Simulation summary

At the GW (G₀W₀@r2SCAN) level, wurtzite InP [P6_3mc] ((10-10) biaxial strain, ε = -3%) shows a computed band gap of 1.57 eV. Experimentally, InP (P63mc) has a band gap of 1.42 eV (nanostructure, 300 K, photoluminescence).

At the DFT-LDA level, Mg4Zn3In [P4/mmm] shows a computed band gap of 0.00 eV.

At the HSE level, Bi2O2Se [I4/mmm] ((110) biaxial strain, ε = +1.5%) shows a computed band gap of 1.09 eV.

According to GFN1-xTB (tight binding), WSSe [R3m] (2 GPa) (remark: doubtful: it relaxed to a cell whose proportions differ from the given one's by over 8%) has a computed band gap of 1.28 eV. Experiment gives WSSe (R3m) an optical gap of 1.77 eV (film, 1 layer, 295 K, micro-photoluminescence peak).

At the vdW-DF level, ZrSSe [P3m1] ((0001) biaxial strain, ε = +3%) shows a computed band gap of 1.01 eV. Measurements on unstrained ZrSSe (alloy, P-3m1) find a band gap of 1.32 eV (optical absorption).

According to GGA-PBEsol, HfZrN2O [I4mm] has a computed band gap of 1.68 eV.

According to HSE, Mg2Cd5Se7 [R3m] has a computed band gap of 1.85 eV.

At the r2SCAN+SOC level, HfPt2 [Cmcm] (same cell size and shape as TaPt2) shows a computed band gap of 0.00 eV.

According to HSE, C15 TaCr2 (+1% axial strain in the [111] direction) has a computed band gap of 0.00 eV.

At the r2SCAN+SOC level, AlSe [Fm-3m] (on the lattice of InSe) shows a computed band gap of 0.00 eV.

According to HSE, In3Ga2P3As2 [Imm2] has a computed band gap of 1.14 eV.

According to DFT-LDA, CaZn2As2 [P-3m1] (-3% biaxial strain in the (0001) plane, other dimensions held) has a computed band gap of 0.59 eV.

According to HSE06+D3(BJ), Bi4SOSe2Cl4 [Cm] (+1.5% axial strain in the [001] direction) has a computed band gap of 2.11 eV.

According to HSEsol, LuO2 [P-1] has a computed band gap of 0.00 eV.

According to r2SCAN+D3(BJ)-ATM, Sn2OFBr [Cmme] (shear strain of +1.8% between the [010] and [001] directions) has a computed band gap of 1.93 eV.

According to PBEsol+D3, In4PAs2Sb [P-42m] has a computed band gap of 0.00 eV.

According to HSE, BaPt2Ga2 [I4/mmm] has a computed band gap of 0.00 eV.

According to HSE, WPd2 [Immm] (+1% biaxial strain in the (001) plane) has a computed band gap of 0.00 eV.

According to DD-r2SCANH+SOC, BaAl2Se2Te2 [Cccm] (-1% uniaxial strain along [100]) has a computed band gap of 3.40 eV.

At the DFT-LDA level, Pb6S5 [C2/m] shows a computed band gap of 0.00 eV.

At the r²SCAN level, Li2ZnCl4 [P-42m] shows a computed band gap of 5.28 eV.

At the HSE06+D3(BJ) level, Zr3SSe5 [P3m1] shows a computed band gap of 1.00 eV.

At the HISS level, Y2Sc2Se3S [Pm] ((001) biaxial strain, ε = -3%) shows a computed band gap of 0.00 eV.

At the B1WC level, Ba3O2Se [P-3m1] (on the lattice of Ba3O2S) shows a computed band gap of 2.37 eV.